optB88-vdW run on monoclinic Hf2 N4 Ta1 Zr1 in P2/m finished: theoretical band gap = 0.00 eV
revTPSS run on SrSnS3 in R-3c, on the lattice of BaSnS3 finished: theoretical band gap = 0.44 eV
r2SCAN run on cubic Ag1 Ni3 in Pm3̄m, in the Ni₃In lattice finished: mean distance to the nearest neighbour = 2.615 Å, mean distance from the Ag site to its 12 nearest neighbours = 2.615 Å
LDA run on monoclinic Al1 B1 In1 Sb3 in Cm (remark: doubtful: it includes the strain energy of another functional's geometry) finished: energy of formation = 0.18 eV per atom
PET-OMat-S (machine-learned potential) run on TiCuAl2 in I-4m2 finished: lowest optical phonon at the zone centre (negative if imaginary) = 160.2 cm⁻¹
HSE06 run on MgGe2S2Se in I4/mmm finished: theoretical band gap = 0.87 eV
PBEsol run on orthorhombic Ba2 K1 O5 Sb1 in Immm finished: energy of formation = -2.18 eV per atom
r2SCAN run on Ba5Sr3Au4 in Cm finished: mean distance from Ba to its 3 nearest neighbours = 3.236 Å, mean distance from Sr to its 3 nearest neighbours = 3.168 Å
GFN1-xTB (tight binding) run on triclinic Hf2 Nb5 S12 Ta1 in P1 finished: volume = 20.5 Å³ per atom
PBEsol run on trigonal Ba1 Ca2 P2 in P3̄m1, [112̄0] axis strained uniaxially by +3% finished: static permittivity = 16.4
optB88-vdW run on rhombohedral C7 Hf3 Si4 in R3m (remark: doubtful: it includes the strain energy of another functional's geometry) finished: energy of formation = -0.20 eV per atom
PBEsol run on orthorhombic Ge1 La1 Zn1 in Imma finished: theoretical band gap = 0.00 eV
PBEsol run on orthorhombic Ca2 O4 Sn1 in Pbam, external pressure of 12 GPa finished: static permittivity = 10.5
r2SCAN run on Mg2SnGeO6 in C2/m (remark: without LO-TO splitting) finished: top optical phonon = 715 cm⁻¹
r2SCAN run on Mg2ZrZn6 in P6/mmm finished: density of states within about 0.2 eV of the Fermi level = 0.428 states/eV per atom
LAK run on trigonal Al1 N3 Sc1 Y1 in P3m1, [11̄00] axis strained uniaxially by +2.4% finished: theoretical band gap = 0.98 eV
PBEsol run on monoclinic Al1 La1 Te2 in Pm, [001] axis strained uniaxially by -3.6% (remark: without LO-TO splitting) finished: top optical phonon = 292 cm⁻¹
r2SCAN run on hexagonal Mo1 N2 in P6̄m2, +0.75% equibiaxial strain in (0001) finished: strain normal to the (0001) plane = -0.281 %
r2SCAN run on monoclinic Hf1 Mg2 O4 in C2/m finished: theoretical smallest direct gap = 4.489 eV
MACE-MPA-0 (machine-learned potential) run on monoclinic Be2 Cd1 S4 Zn1 in Pm (remark: without LO-TO splitting) finished: top optical phonon = 525 cm⁻¹
evGW@r²SCAN run on gamma-InSe in R3m, -3% uniaxial strain along [1-100], other dimensions held finished: theoretical band gap = 1.78 eV [experiment: unstrained InSe (R3m): band gap = 1.26 eV (300 K, Photoluminescence)]
HSE06 run on tetragonal Pd1 Sb3 Zr2 in P4̄m2 finished: volume = 22.2 Å³ per atom
PET-MAD-S 1.6+D3(BJ) (machine-learned potential) run on rhombohedral Cd1 Se2 Te3 Zn4 in R3m finished: energy of formation = -0.65 eV per atom
PBEsol run on Cs2Zn2AsSb in P-6m2 finished: volume = 32.8 Å³ per atom
HSE06 run on Nb10CoRh in C2/m finished: energy of formation = -0.06 eV per atom
PBEsol run on tetragonal Co2 Ge2 Ta1 Ti1 in P4mm, in the TiTaV₂Ge₂ lattice (remark: without LO-TO splitting) finished: top optical phonon = 289 cm⁻¹
r²SCAN+rVV10 run on tetragonal Al2 In1 N4 Sc1 in P4̄m2, external pressure of 5 GPa finished: volume = 12.2 Å³ per atom
r2SCAN run on monoclinic Mg2 Ni1 in C2/m finished: theoretical band gap = 0.00 eV
PET-OMAD-S (machine-learned potential) run on CaMg2S3 in Immm finished: lowest optical phonon at the zone centre (negative if imaginary) = 141.8 cm⁻¹, mean lattice thermal conductivity at 300 K = 6.454 W/(m K), mean lattice thermal conductivity at 300 K with a single isotope of each element = 6.578 W/(m K)
PBEsol run on RuPt2Cd in P4/mmm finished: volume = 15.4 Å³ per atom
HSE06 run on monoclinic Cd2 Cl5 I1 Mn1 in Cm finished: theoretical band gap = 3.82 eV
HISS run on tetragonal As2 Cu1 Ga3 Te2 in P4̄m2, biaxially strained by +1% in the (110) plane, cell otherwise fixed finished: theoretical band gap = 1.18 eV